Computed values

Crystal; Symmetry; System; experiment; Theory; Remark; Result
Nb₂Ru₃Al; P4/mmm; (110) facet, 6.6 Å film; -; MS0; -; vacuum work function 4.61 eV
CrPdAu2; P4/mmm; -; -; r²SCAN; -; "a-axis length 4.015 angstrom; lattice parameter c 4.014 angstrom; ρ 14.18 g/cm3; mean nearest-neighbor separation 2.839 angstrom; mean nearest-neighbour (NN) distance of gold for a coordination number of 12 2.839 angstrom"
BaS₃; Aea2; (100) facet, 13.7 Å film; -; r²SCAN; -; ionization energy 4.49 eV
Ni₆Cu₅Al; Immm; (001) facet, 10.7 Å film; -; HSE; -; mean density of states in a window of roughly ±0.2 eV centred on E_F 0.427 states/eV per atom
Ta4Cr9; R-3m; neutral Ta vacancy (16-fold site), 52-atom cell; -; r2SCAN+rVV10; -; mean density of states in a window of roughly ±0.4 eV centred on E_F 0.822 states/eV per atom
ZrMo2O8; P-3m1; As substituting for Mo, 16.7% As; -; HSE06+D3(BJ); -; "computed widest DOS gap near the Fermi level E_F 3.249 eV; computed E_LUMO − E_HOMO 1.500 eV; cell spin magnetic moment 1 μB; largest local magnetic moment (spin contribution) 0.697 μB"
ZrIrP; P6̄2m; -; -; GGA-PBEsol; -; "elastic tensor component C33 307.1 GPa; elastic tensor component C44 69.00 GPa; isotropic Poisson ratio (VRH) 0.346; speed of sound (longitudinal, polycrystalline) 5.436 km s⁻¹; S-wave velocity of the polycrystalline material 2.634 km s⁻¹; Debye temperature Θ_D from the average sound velocity 356.0 K"
Ta₆AlGe; Pm3̄; As incorporated on the Ge sublattice (As(Ge)), 1 in 4; -; TM; -; mean density of states in a window of roughly ±0.4 eV centred on E_F 1.022 states/eV per atom
Rb₂OsF₆; Fm3̄m; neutral native F interstitial (Fᵢ), 36-atom cell, from the pure elements; -; OFR2; doubtful: it includes the strain energy of another functional's geometry; defect formation enthalpy ΔH_f -1.89 eV
Pd₂AuBi; -; (110)-oriented film, about 9 Å thick, with Pt for the outermost Au; -; r²SCAN; -; vacuum work function 4.70 eV
Cu₁₄ZnGe; Amm2; neutral Cu vacancy (V(Cu)) (site 3 of 7), 48-atom cell; -; GGA-PBEsol; -; mean density of states in a window of roughly ±0.4 eV centred on E_F 0.308 states/eV per atom
K₂PuCl₆; C2/m; -; -; r²SCAN; doubtful: it includes the strain energy of another functional's geometry; ΔH_f -2.19 eV per atom
In2Ga4P5Sb; Cm; Sn substituting for Ga (site 4 of 4), 1 in 12; -; GGA-PBEsol; -; energy of substitution 1.34 eV
NiTeS; -; neutral S vacancy (V(S)) in a sheet, 36-atom cell, from the pure elements; -; GGA-PBEsol; -; defect formation enthalpy ΔH_f 0.52 eV
TiTe3; P21/m; -; -; HSE06+D3(BJ); -; mean density of states in a window of roughly ±0.4 eV centred on E_F 0.255 states/eV per atom
Zr3PdCu2Al3; P31m; -; -; rVV10; -; mean density of states in a window of roughly ±0.4 eV centred on E_F 0.583 states/eV per atom
InAl2P2Sb; Imm2; (100) surface, 12.3 Å film; -; PBEsol+D3(BJ); -; computed bandgap 0.62 eV
MgCd₂Zn₄O₇; Cm; neutral native O interstitial (Oᵢ), 42-atom cell, from the pure elements; -; HSE; doubtful: it includes the strain energy of another functional's geometry; defect formation enthalpy ΔH_f 1.44 eV
RaGaAs; P3m1; (112̄0) facet, 6.5 Å film; -; HISS; -; computed minimum vertical band gap 0.984 eV
Cs₂TiF₄Cl₂; C2/m; -; -; HSE; -; "computed widest DOS gap near the Fermi level E_F 4.975 eV; computed E_LUMO − E_HOMO 4.975 eV"
gamma′-GaSe; R3̄m; atomically thin sheet, 1 layer; GaSe (P-6m2): ionisation energy 5.4 eV (ultraviolet photoemission in ultrahigh vacuum); HSE06+D3; -; ionization energy 6.29 eV
ordered In₀.₆Al₀.₄P₀.₄As₀.₆; Imm2; neutral native As interstitial (Asᵢ), 30-atom cell; -; WC; doubtful; "cell spin magnetic moment 0.475 μB; largest local magnetic moment (spin contribution) 0.122 μB"
Sr₃Cu₂Sn₇; P2/m; -; -; r²SCAN; -; mean density of states in a window of roughly ±0.4 eV centred on E_F 0.388 states/eV per atom
Mg₄PdBi; C2/c; (001) facet, 10.5 Å film; -; r²SCAN; -; "mean nearest-neighbor separation 2.685 angstrom; z_max − z_min of the slab's atomic positions 9.265 angstrom; separation of the closest pair of atoms 2.569 angstrom"
Cu2CdSiS4; Pmn21; Bi substituting for Cu, 12.5% Bi; -; HSE; -; "a-axis length 7.602 angstrom; unit-cell parameter b 6.640 angstrom; lattice parameter c 6.472 angstrom; mean distance between the dopant and its 4 nearest neighbours 2.752 angstrom; relative change in mean atomic volume 4.748 %"
TiMnRuAl; F-43m; (110) surface, 8.4 Å film; -; r²SCAN; doubtful; net magnetic moment μ 0.69 Bohr magnetons per atom
Ti₂VO₆; Pnnm; (100) facet, 9.3 Å film; -; r²SCAN; -; net magnetic moment μ 0.11 Bohr magnetons per atom
TiNb₃Al₁₂; Im3̄m; -; -; r²SCAN; -; ΔH_f -0.34 eV per atom
TaPtSe₂Te₂; P3̄m1; -; -; DFT-LDA; -; mean density of states in a window of roughly ±0.4 eV centred on E_F 0.401 states/eV per atom
ordered LaAgSi₀.₅Sn₀.₅; P3m1; neutral Ag-on-Si antisite (Ag(Si)), 24-atom cell; -; r²SCAN; doubtful: the cells may differ in a second way, such as a distortion that only some of them made, so their differences needn't come from the stated change; mean density of states in a window of roughly ±0.4 eV centred on E_F 0.422 states/eV per atom
Sc₂Fe₂CSn₂; C2/m; (010) facet, 8.4 Å film; -; r2SCAN+rVV10; -; "mean density of states in a window of roughly ±0.2 eV centred on E_F 0.454 states/eV per atom; spin polarisation near the Fermi level -7.27 %; largest local magnetic moment (spin contribution) 2.662 μB"
Zn₇S₆Se; Imm2; neutral Zn vacancy (V(Zn)) (site 2 of 4), 28-atom cell; -; r²SCAN; -; "average outward relaxation of the first-neighbor shell around the defect -0.028 angstrom; max. displacement of host atoms 0.092 angstrom"